DFT results

At the PBEsol+SOC level, Sc2O2Te (P-3m1) shows a mean density of states in a window of roughly ±0.2 eV centred on EF of 0.125 states/eV per atom.
According to PBEsol, CuAgCoBr₄ (I4̄, #82) has a magnetization M of 0.43 μB/atom.
According to HSE06, MgCdS2 (P3m1) has a theoretical lowest direct band-gap energy E_dir of 2.865 eV.
At the vdW-DF-cx level, Mn₃VSe₈ (P3̄m1, #164) shows a magnetization M of 0.82 μB/atom.
At the r²SCAN level, Zr₄Nb₄Sn₃Ge (Amm2, #38) (remark: doubtful: the cell and its end members may not have kept one structure) shows an enthalpy of mixing ΔH_mix from the I4/mmm end members ZrNbSn and ZrNbGe of 21.20 meV atom⁻¹.
According to r2SCAN+rVV10, Y2Zn2AsSbO2 (P4mm) has an average volume per atom of 18.1 Å³/atom.
As measured, BaSbO2Cl (Cmcm) has a volume of 20.63 Å³/atom (diffraction). According to r²SCAN, BaSbO₂Cl (Cmcm, #63) has an average volume per atom of 21.1 Å³/atom.
At the HSE06 level, Al₅C₃N (P6₃mc, #186) shows a theoretical lowest direct band-gap energy E_dir of 2.561 eV.
At the r²SCAN level, In₂NAs (P3m1, #156) ((101̄0) plane strained biaxially by -3%) shows a mean density of states in a window of roughly ±0.2 eV centred on EF of 0.116 states/eV per atom, an unscreened plasma energy averaged over polarisation directions of 1.965 eV, a direction-averaged resistivity scaling figure of merit (ρ0λ) of 70.28 10⁻¹⁶ Ω m², an E_strain of 16.03 meV atom⁻¹ and an average in-plane stress (tensile positive) of -4.014 GPa.
At the EAM (force field) level, TaMo6 (R-3m) (+1% biaxial strain in the (0001) plane) (remark: without LO-TO splitting) shows a highest-frequency Γ mode without LO–TO splitting of 248 cm^-1.
When YTaO4 (C2/c) is measured, the formation enthalpy is -2067 kJ/mol (powder, 298 K, oxide melt solution calorimetry). According to PBEsol, M-YTaO₄ has an E_form of -3.37 eV per atom.
According to PBEsol, Sr2Sb2O2S3 (C2/m) (remark: doubtful) has an average high-frequency dielectric constant of 9.162 and a directionally averaged long-wavelength refractive index of 3.027.
According to PBEsol, Mg₂Y₃Ag (P4/mmm, #123) (in the Mg₂Sc₃Ag lattice) has a mean density of states in a window of roughly ±0.2 eV centred on EF of 0.872 states/eV per atom, an unscreened plasma energy averaged over polarisation directions of 3.234 eV, a free-carrier plasma energy in the ab plane of 3.446 eV, a bare c-axis plasma frequency ωp,c of 2.763 eV, a direction-averaged resistivity scaling figure of merit (ρ0λ) of 16.97 10⁻¹⁶ Ω m² and a basal-plane ρλ of 14.64 10⁻¹⁶ Ω m².
According to PET-OMAD-S+D3(BJ) (machine-learned potential), Mg2TeSe (P4/nmm) (2 + 2 superlattice) has an average volume per atom of 22.1 Å³/atom.
At the rSCAN level, CdHgZn₂Te₄ (R3m, #160) shows a theoretical band gap Eg of 0.62 eV.
At the rVV10 level, Ti2SSeTe2 (P3m1) shows a lowest zone-centre optic mode frequency (negative when imaginary) of 20.35 cm^-1.